According to PBE, barium monoferrite (BaFe2O4) (P-31m) has a calculated Eg of 1.7 eV.
At the HSE06 level, ZnCdNI (Pnma) shows a calculated Eg of 2.4 eV.
At the r2SCAN+rVV10 level, MoCsO2F3 (Imm2) shows a calculated Eg of 3.4 eV.
According to r2SCANh, MgRa2S3 (Pnma) has a calculated Eg of 3.5 eV.
According to PBE, Sc2AuSi2 (I4/mmm) has a calculated Eg of 0.0 eV.
At the HSE06 level, (C3H3N3)2(I2) (P-1) shows a calculated Eg of 3.5 eV.
According to HSE06, Cu3Cs3As2 (R-3m) has a calculated Eg of 2.0 eV.
According to HSE06, CuLuSe2 (P-421m) has a calculated Eg of 2.0 eV.
According to HSE06, RbSr4Sb2I3 (R-3m) has a calculated Eg of 1.9 eV.
According to r2SCAN+rVV10, cobaltous iodide (CoI2) (P-4m2) has a calculated Eg of 1.2 eV.
At the HSE06 level, thallium cadmium trifluoride (TlCdF3) (P4mm) shows a calculated Eg of 5.2 eV.
At the HSE06 level, Ga2PdS4 (C2/m) shows a calculated Eg of 1.4 eV.
At the HSE06 level, Ga4TlAs2P3 (C2) shows a calculated Eg of 1.5 eV.
According to DD-r2SCANH with spin-orbit coupling, HfSeBr2 (C2/m) has a calculated Eg of 2.8 eV.
At the HSE06 level, Sn2HgMgF6 (C2/c) shows a calculated Eg of 3.4 eV.
According to r²SCAN, EuLa2S4 (I-42d) has a calculated Eg of 0.4 eV.
At the r²SCAN level, NiLa2Ba6C (P-3m1) (ISPIN = 1) shows a calculated Eg of 0.0 eV.
According to r²SCAN, Al2ThLa (I-4m2) has a calculated Eg of 0.0 eV.
At the HSE06 level, HfPbCa2O6 (P21/c) shows a calculated Eg of 4.0 eV.
According to HSEsol, WBr2Cl4 (P-1) has a calculated Eg of 2.1 eV.
According to HSE06, Ba2GeSe4 (P21/m) has a calculated Eg of 2.4 eV.
According to an optimally tuned hybrid with PBEsol's permittivity, PrLi5O4 (I-4) (permittivity: PBEsol) (remark: 4f levels left out) has a calculated Eg of 5.0 eV.
According to HSE06, AuTlF4 (I4/mcm) has a calculated Eg of 3.4 eV.
At the evGW0 level, cubic CsSnCl3 (Pm-3m) shows a calculated Eg of 1.8 eV. In experiments on CsSnCl3 (Pm-3m), the band gap is 2.83 eV (cubic perovskite, powder, 300 K, UV-visible diffuse reflectance).
According to r²SCAN, PtTiSi (F-43m) has a calculated Eg of 1.1 eV.
According to r²SCAN, Ag4SiO4 (I-4m2) has a calculated Eg of 1.0 eV.
At the r2SCAN+rVV10 level, AuCu2CsTe2 (C2/m) shows a calculated Eg of 0.5 eV.
According to HSE06, tribarium tungstate (Ba3WO6) (R-3) has a calculated Eg of 4.3 eV.
At the HSE06 level, GaScBi2O6 (Pm) shows a calculated Eg of 3.4 eV.
According to PBE, Ir2VMg (Fm-3m) has a calculated Eg of 0.0 eV.
According to HSE06, K2AgAuCl6 (C2/m) has a calculated Eg of 1.0 eV.
According to HSEsol, InBr (Pm-3m) has a calculated Eg of 1.2 eV. In experiments on InBr (Cmcm), the band gap is 2.13 eV (an indirect exciton gap, at 2 K, by wavelength-modulated absorption, on a single crystal).